First-principles data

TaW₄Mo₃ (Cmmm, orthorhombic) was studied in EAM (force field) (remark: without LO-TO splitting), where its highest optical phonon frequency at Γ equals 256 cm⁻¹.
HfGeSiSe6 (P2) was studied in MACE-MPA-0 (machine-learned potential) (remark: without LO-TO splitting), where its highest optical phonon frequency at Γ equals 395 cm⁻¹.
In experiments on unstrained ZnGeAs2 (I-42d), the highest zone-centre phonon is 276 cm⁻¹ (room-temperature micro-Raman). chalcopyrite ZnGeAs₂ (+0.5% strain applied along the [001] axis) was studied in DFT (PBE) (remark: without LO-TO splitting), where its highest optical phonon frequency at Γ equals 256 cm⁻¹.
BaPbRu₂O₆ (Imm2, orthorhombic) was studied in MACE-MPA-0 (machine-learned potential) (remark: without LO-TO splitting), where its highest optical phonon frequency at Γ equals 539 cm⁻¹.
Within MACE-MPA-0 (machine-learned potential), K₂CoTiO₄ (Pmm2, orthorhombic) (remark: without LO-TO splitting) is found to have a highest optical phonon frequency at Γ of 605 cm⁻¹.
In experiments on Si0.5Ge0.5 (diamond-type random alloy, Fd-3m), the highest zone-centre phonon is 490 cm⁻¹ (film, 300 K, Raman scattering). zinc-blende SiGe ((001) biaxial strain, ε = -0.75%) was studied in DFT (PBE) (remark: without LO-TO splitting), where its highest optical phonon frequency at Γ equals 403 cm⁻¹.
Sn₆S₅Se (P2/m, monoclinic) was studied in SevenNet-0 (machine-learned potential) (remark: without LO-TO splitting), where its highest optical phonon frequency at Γ equals 231 cm⁻¹.
Within MACE-MPA-0 (machine-learned potential), La₂NiTiO₆ (P4/mmm, tetragonal) (remark: without LO-TO splitting) is found to have a highest optical phonon frequency at Γ of 668 cm⁻¹.
cubic CsHgCl3 (Pm-3m) (-0.75% uniaxial strain along [110]) was studied in MACE-MPA-0 (machine-learned potential) (remark: without LO-TO splitting), where its highest optical phonon frequency at Γ equals 191 cm⁻¹.
Mg₂TiMnO₆ (P4/mmm, tetragonal) was studied in SevenNet-l3i5 (machine-learned potential) (remark: not the ground state; without LO-TO splitting), where its highest optical phonon frequency at Γ equals 780 cm⁻¹.
hexagonal Pd₂Si (at 2.5 gigapascals) was studied in DFT (PBEsol) (remark: without LO-TO splitting), where its highest optical phonon frequency at Γ equals 377 cm⁻¹.
In the lab, La2O3 (P-3m1) shows a highest zone-centre phonon of 408 cm⁻¹ (single crystal, Raman spectroscopy). Within CHGNet 0.3.0 (machine-learned potential), A-La₂O₃ (remark: without LO-TO splitting) is found to have a highest optical phonon frequency at Γ of 411 cm⁻¹.
Ga₅ScN₆ (R3, rhombohedral) (cell parameters taken from Ga₅AlN₆) was studied in GFN1-xTB (tight binding) (remark: without LO-TO splitting), where its highest optical phonon frequency at Γ equals 490 cm⁻¹.
Within PBE+D3(BJ), InGaSe₂ (R3m, rhombohedral) (remark: without LO-TO splitting) is found to have a highest optical phonon frequency at Γ of 263 cm⁻¹.
Within MACE-MPA-0 (machine-learned potential), Zr₃Ag (Pm3̄m, cubic) ((001) biaxial strain, ε = -0.5%) (remark: without LO-TO splitting) is found to have a highest optical phonon frequency at Γ of 178 cm⁻¹.
Within DFT (r2SCAN), hcp Ti (remark: without LO-TO splitting) is found to have a highest optical phonon frequency at Γ of 172 cm⁻¹.
As measured, ZnO (P63mc) at ambient pressure has a highest zone-centre phonon of 551.7 cm⁻¹ (single crystal, 10 K, inelastic neutron scattering). Within DFT (PBEsol), ZnO (at 4 gigapascals) (remark: without LO-TO splitting) is found to have a highest optical phonon frequency at Γ of 551 cm⁻¹.
beta-LiPb was studied in DFT (PBE) (remark: without LO-TO splitting), where its highest optical phonon frequency at Γ equals 243 cm⁻¹.
CsH2SbO4 (P21) (on the lattice of CsH2PO4) was studied in DFT (PBE) (remark: without LO-TO splitting), where its highest optical phonon frequency at Γ equals 2063 cm⁻¹.
In experiments on GaN (F-43m), the highest zone-centre phonon is 552 cm⁻¹. Within DFT (PBE), rock-salt GaN (remark: without LO-TO splitting) is found to have a highest optical phonon frequency at Γ of 206 cm⁻¹.
Within MACE-MPA-0 (machine-learned potential), ScTiO₃ (R3m, rhombohedral) (remark: without LO-TO splitting) is found to have a highest optical phonon frequency at Γ of 575 cm⁻¹.
TiCo (Pm3̄m, cubic) ((001) biaxial strain, ε = +1.5%) was studied in DFT (r2SCAN) (remark: without LO-TO splitting), where its highest optical phonon frequency at Γ equals 238 cm⁻¹.
KSr₂AsCl₂ (P6̄m2, hexagonal) was studied in PET-MAD-S 1.6 (machine-learned potential) (remark: without LO-TO splitting), where its highest optical phonon frequency at Γ equals 206 cm⁻¹.
Within DFT (PBE), Zn2SSe (P-4m2) (remark: without LO-TO splitting) is found to have a highest optical phonon frequency at Γ of 281 cm⁻¹.